Compound & Symmetry & Case & measured & Functional & Remark & Result \\
\hline
RbLaTi2S6 & P4/mmm & - & - & PBE & - & average volume per atom 22 Å³/atom \\
GeSi5 & P3m1 & at 1 GPa & - & GFN1-xTB (tight binding) & without LO-TO splitting & highest Γ-point phonon frequency 452 cm^-1 \\
In2GaSb3 & P3m1 & - & - & PBEsol & - & single-crystal elastic constant C33 86.71 GPa; single-crystal elastic constant C44 20.44 GPa; ν_VRH 0.284; estimated Vickers hardness (empirical correlation) 3.436 GPa; longitudinal sound speed in the polycrystalline material 3.656 km s⁻¹; transverse sound velocity vt of the polycrystalline aggregate 2.009 km s⁻¹ \\
zinc-blende InP & F-43m & -0.5% biaxial strain in the (001) plane & unstrained InP (F-43m): volume 25.03 Å³/atom (diffraction) & PET-OMAD-S+D3(BJ) (machine-learned potential) & - & average volume per atom 25 Å³/atom \\
VSnS4 & - & sheet, -0.75% biaxial strain in its plane & - & PBEsol & - & work function Φ 5.9 eV \\
Ge2SbGaTe5 & P3m1 & +2.4% biaxial strain in the (0001) plane & - & rev-vdW-DF2 & - & unit-cell edge length a 4.296 Å; lattice constant c 16.28 Å; theoretical density 6.221 g/cc; average nearest-neighbor distance 2.953 Å; shortest center-to-vertex distance in the Sb coordination polyhedron 3.021 Å; longest center-to-vertex distance in the Sb coordination polyhedron 3.210 Å \\
MoReTe4 & - & two-dimensional crystal, +2.4% uniaxial strain along a shortest lattice vector & - & BLYP & - & D(E) averaged from about 0.2 eV below to about 0.2 eV above EF 0.398 states/eV per atom \\
cubic aluminium trifluoride & - & -2% biaxial strain in the (001) plane & unstrained AlF3 (R-3c): volume 10.92 Å³/atom (diffraction) & PET-MAD-S 1.6 (machine-learned potential) & - & average volume per atom 11 Å³/atom \\
Cd5ZnS5Se & P2 & - & - & r2SCAN & - & theoretical E_gap 1.5 eV \\
ScGe & Cmcm & - & - & r2SCAN & - & D(E) averaged from about 0.2 eV below to about 0.2 eV above EF 0.471 states/eV per atom; Fermi-surface average of vF 4.772 10⁵ m/s \\
Li2Ga2Se3Te & P3m1 & - & - & HSE06 & - & theoretical E_gap 0.0 eV \\
CrTaS4 & - & two-dimensional crystal & - & WC & not the ground state & D(E) averaged from about 0.2 eV below to about 0.2 eV above EF 0.499 states/eV per atom; DOS spin polarization near EF 39.21 %; highest spin magnetic moment among all atomic sites 2.358 Bohr magnetons \\
CdIn2SiO6 & P-6m2 & - & - & PBEsol & - & enthalpy of formation -1.6 eV per atom \\
YSc2GaN4 & P1 & - & - & PBEsol & - & me* 0.31 m_0 \\
Na2ZnHfO4 & C2/m & +1.2% shear strain between [010] and [100] & - & SevenNet-l3i5+D3(BJ) (machine-learned potential) & - & frequency of the lowest Γ-point optical mode (negative values denote imaginary frequencies) 103.3 cm^-1 \\
Bi2TiMoO8 & C2 & - & - & PBE & - & directionally averaged hole effective mass (harmonic mean) 1.188 m_0 \\